the (11-20) trigonal CrMo2VN4 surface (P3m1, No. 156) (5.5-Å-thick slab) was studied in r2SCAN+rVV10, where its electronic density of states near the Fermi level (within about 0.2 eV) equals 0.650 states/eV per atom.

Within r²SCAN, the (110) tetragonal Pt2HfMgSb2 surface (I-42d, No. 122) (8.9-Å-thick slab) is found to have a surface energy of 1.32 J m-2.

Within r²SCAN, a substitutional I impurity at the S site (I_{S}) (4-fold site) in chalcostibite copper antimony disulfide (I doping level: 12.5%) is found to have a theoretical HOMO-LUMO gap of 0.000 eV.

Within SG4, a substitutional Zr impurity at the Nb site (Zr_{Nb}) in 1T-niobium diselenide (Zr doping level: 11.1%) is found to have an electronic density of states near the Fermi level (within about 0.4 eV) of 0.539 states/eV per atom.

A (0001) thin film of FeMn3 (thickness ≈ 12 Å, indexed as {0001} in the underlying hexagonal cell, Ni substituted for the outermost Fe) was studied in GGA-PBEsol, where its electronic density of states near the Fermi level (within about 0.2 eV) equals 1.336 states/eV per atom.

Within GGA-PBEsol, the (110) cubic AlPdCoSc surface (F-43m, No. 216) (6.5-Å-thick slab) is found to have a work function of 4.12 eV.

Sc substituting for Zr in Zr4RhCo (I422) (1 in 16) was studied in PET-MAD-S 1.6 (machine-learned potential), where its energy of substitution equals -0.11 eV.

Within MACE-MPA-0 (machine-learned potential), the (100) tetragonal In3Zn2 surface (P4/mbm, No. 127) (14.4-Å-thick slab) is found to have a surface energy of 0.45 J m-2.

Within SevenNet-l3i5 (machine-learned potential), orthorhombic Sc6TeSe (Amm2, No. 38) is found to have a transverse sound velocity v_t of the polycrystalline aggregate of 2.143 km s⁻¹ and a Debye temperature derived from elastic moduli of 252.5 K.

Within r2SCAN+rVV10, a substitutional N impurity at the O site (N_{O}) (site 3 of 6) in triclinic VZnSc2O6 (P1, No. 1) (site fraction 1/18) (remark: doubtful) is found to have a theoretical widest band gap in the vicinity of the Fermi level of 1.531 eV.

Within r²SCAN, L10 PtCo (P4/mmm, No. 123) is found to have an electronic density of states near the Fermi level (within about 0.4 eV) of 0.848 states/eV per atom, a degree of spin polarisation around E_F of -64.47 % and a maximum local spin moment of 2.154 μB. In the lab, PtCo (P4/mmm) shows an ordered moment of 1.7 μB (for Co, on a powder).

Within HSE, Bi substituting for S (site 3 of 3) in Zn5S3Te2 (R3m) (1 in 12) (remark: doubtful: it includes the strain energy of another functional's geometry) is found to have an energy of substitution of 3.23 eV.